{"formula": "TiRuIrAl", "sg": "P4mm", "case": "+1.2% biaxial strain in the (110) plane", "xc": "PBEsol", "volume [Å³/atom]": 14.0}
{"formula": "SrZrRu6Si4", "sg": "P6/mmm, no. 191", "xc": "PBEsol", "volume [Å³/atom]": 15.7}
{"formula": "CoPtSi2", "sg": "P21", "xc": "PBEsol", "volume [Å³/atom]": 12.5}
{"formula": "Ta2AsP", "sg": "Pmm2, no. 25", "xc": "PBE", "density [g/cm³]": 11.57, "mean distance to the nearest neighbour [Å]": 2.565}
{"formula": "Sr3P4", "sg": "Fdd2, no. 43", "case": "+1.5% uniaxial strain along [001]", "xc": "PET-OMAD-S (machine-learned potential)", "volume [Å³/atom]": 25.3, "experiment": "unstrained Sr3P4 (Fdd2): volume 25.90 Å³/atom (diffraction)"}
{"formula": "CrTi2HfN4", "sg": "P2/m", "xc": "PBEsol", "density of states within about 0.2 eV of the Fermi level [states/eV per atom]": 0.478, "spin polarisation near the Fermi level [%]": 8.21, "largest spin moment on one atom [μB]": 2.119}
{"formula": "Ga", "sg": "C2/c, no. 15", "xc": "PBE", "density [g/cm³]": 6.038, "mean distance to the nearest neighbour [Å]": 2.755, "lattice constant a [Å]": 2.775, "lattice constant b [Å]": 8.102, "lattice constant c [Å]": 3.419, "β of the conventional cell [°]": 93.88, "experiment": "density 6.22 g/cm³ (β, 256.85 K, at the melting point), a = 2.766, b = 8.053, c = 3.332 Å (248.15 K, on the paper's own axes)"}
{"formula": "AgAlS2", "sg": "I-42d", "case": "on the lattice of AgAlSe2", "xc": "HSE06@PBE", "calculated smallest direct gap [eV]": 2.619, "experiment": "AgAlS2 (I-42d): band gap 3.19 eV (the energy of the direct band-edge exciton, at 300 K, by thermoreflectance spectroscopy, on a single crystal)"}
{"formula": "2H-WSe2", "case": "+2.4% biaxial strain in the (0001) plane", "xc": "PET-OMAD-S+D3(BJ) (machine-learned potential)", "volume [Å³/atom]": 19.5, "experiment": "unstrained WSe2 (P63/mmc): volume 20.15 Å³/atom (diffraction)"}
{"formula": "RbAgI2", "sg": "P-3m1, no. 164", "case": "at 4 GPa", "xc": "PBEsol", "volume [Å³/atom]": 31.3}
{"formula": "Ta2Nb2AsP3", "sg": "Cm, no. 8", "xc": "PET-MAD-S 1.6 (machine-learned potential)", "bulk modulus [GPa]": 169}
{"formula": "AgLiTaNbO6", "sg": "R3", "case": "+2% uniaxial strain along [0001]", "xc": "r2SCAN", "remark": "doubtful", "hole mass (harmonic mean over directions) [m_e]": 1.824}
{"formula": "HfZr", "sg": "P-6m2", "case": "-1% biaxial strain in the (0001) plane", "xc": "PBEsol", "volume [Å³/atom]": 21.7}
{"formula": "CuFeSe2", "sg": "P-42m, no. 111", "case": "+1.5% biaxial strain in the (001) plane", "xc": "PBEsol", "volume [Å³/atom]": 19.4, "experiment": "unstrained CuFeSe2 (P-42c): volume 21.12 Å³/atom (diffraction)"}
{"formula": "HfMoCSi", "sg": "R3m, no. 160", "xc": "SevenNet-l3i5 (machine-learned potential)", "shear modulus (Hill average) [GPa]": 69.63, "Young's modulus (Hill average) [GPa]": 185.6, "elastic constant C11 [GPa]": 266.6, "elastic constant C12 [GPa]": 115.3, "elastic constant C13 [GPa]": 154.1, "elastic constant C33 [GPa]": 298.9}
{"formula": "TaSnS3Te", "sg": "P3m1, no. 156", "xc": "SevenNet-l3i5 (machine-learned potential)", "remark": "doubtful: it includes the strain energy of another functional's geometry", "formation energy [eV/atom]": -0.37}